C5H4CoNO3P (P21/c): calculated and measured properties

Volume: calculated: r²SCAN+rVV10 10.51 Å³/atom | expt.: 10.99 Å³/atom (173 K, diffraction)